Computed values

When ZrSnSe3 (zirconium tin selenide) in Pnma, #62 is calculated with HSE06+D3, the magnetic moment per atom is 0.00 μB/atom.

When Rb2Se (rubidium selenide) in P-62m, #189 (gap: HSE06, wavelength: 589, thickness: 500) is calculated with r2SCAN+rVV10 with independent particles and HSE06's gap, at long wavelengths, the n(0) (IPA) is 1.91 and the Δn(ω→0) in the IPA is 0.021.

When CaLiBO3 in P-6, #174 is calculated with r²SCAN, the V/N is 11.3 Å3/atom. When CaLiBO3 (Pbca) is measured, the volume is 10.30 Å³/atom (diffraction).

When ScAsSe in P4/nmm is calculated with r²SCAN, the V/N is 19.6 Å3/atom.

When Sr2TiVO6 (strontium titanium vanadium oxide) in I4/mmm, #139 is calculated with r2SCAN+U, the V/N is 11.7 Å3/atom.

We ran r2SCAN+rVV10 on Cu5Mn2GeAs2 in I4/mmm, #139 and found that its magnetic moment per atom is 0.00 μB/atom.

When EuCuP (europium copper phosphide) in P6_3/mmc, #194 is calculated with r²SCAN, the formation enthalpy is -1.03 eV atom⁻¹.

We ran GGA-PBE on Mn4Fe2As3 in Amm2 and found that its magnetic moment per atom is 1.49 μB/atom.

We ran r2SCAN+U on ZnFe2F8 (zinc iron fluoride) in C2/m, #12 and found that its maximum local magnetic moment is 4.03 Bohr magnetons, its saturation magnetic polarisation Js is 0.00 T and its energy of the lowest non-ferromagnetic order relative to the ferromagnetic state is -11 meV per magnetic atom.

When MgNa4Ge2Se6 in C2, #5 is calculated with r²SCAN, the calculated minimum vertical gap between the valence and conduction bands is 2.36 eV. Measurements on it find a band gap of 2.53 eV (UV-vis-NIR diffuse reflectance).

We ran PBEsol+DMFT at 600 K on K2TcO4 in I4/mmm (double counting: following, kelvin: 600) and found that its magnetic-ion contribution to the states at the poorer edge of the DMFT gap (0 if there is no gap or a wide band sets it) is 0.0 %.

When RbZn4As3 (rubidium zinc arsenide) in P6_3/mmc, #194 is calculated with r2SCAN+rVV10, the V/N is 22.1 Å3/atom. As measured, RbZn4As3 (P4/mmm) has a volume of 22.52 Å³/atom (200 K, diffraction).

We ran r²SCAN on TiNiAs (titanium nickel arsenide) in P-62m, #189 and found that its K0 is 168 GPa.

We ran r²SCAN on the Ni-Pb compound NiPb3 in Cmce, #64 and found that its V/N is 24.5 Å3/atom.

We ran r2SCAN+rVV10 on YbAgSb (ytterbium silver antimonide) in Pnma, #62 and found that its magnetic moment per atom is 0.00 μB/atom.

When HoScO3 (holmium scandium oxide) in Cmcm, #63 is calculated with optB86b-vdW (remark: 4f moments left out), the magnetic moment per atom is 0.00 μB/atom.

When dolomite-type MgSnB2O6 is calculated with HSE, the calculated minimum vertical gap between the valence and conduction bands is 6.00 eV, the calculated density is 4.51 g/cm^3 and the energy above the lowest-energy combination of other phases is -18 meV per atom.

When Rb2VO6As in P2_1, #4 is calculated with r²SCAN, the V/N is 19.6 Å3/atom.

We ran r²SCAN on CaO4H4(O2) in P-1 and found that its magnetic moment per atom is 0.00 μB/atom.

When Cu2ZnO4 in Fd-3m (compare: mixture) is calculated with LDA, the V0 (LDA) is 9.74 Å3/atom, the energy of formation ΔEf (DFT-LDA) is -0.926 eV atom⁻¹ and the maximum local magnetic moment (LDA) is 0.67 Bohr magnetons.

We ran r2SCAN+rVV10 on MnO3H2 in P1, #1 and found that its maximum local magnetic moment is 2.37 Bohr magnetons, its saturation magnetic polarisation Js is 0.00 T and its energy of the lowest non-ferromagnetic order relative to the ferromagnetic state is -20 meV per magnetic atom.

We ran r²SCAN on CsPbO4C in C2, #5 and found that its calculated density is 4.14 g/cm^3, its energy above the lowest-energy combination of other phases is 90 meV per atom and its E_coh is 4.68 eV atom⁻¹.

We ran r2SCAN+rVV10 on sulphotsumoite (Bi3Te2S) and found that its formation enthalpy is -0.23 eV atom⁻¹.

When Ga2ZnCuNiGd in Cmcm, #63 is calculated with r2SCAN+rVV10, the calculated density is 8.38 g/cm^3, the E_coh is 3.90 eV atom⁻¹ and the Fermi-level density of states is 0.433 per eV per atom.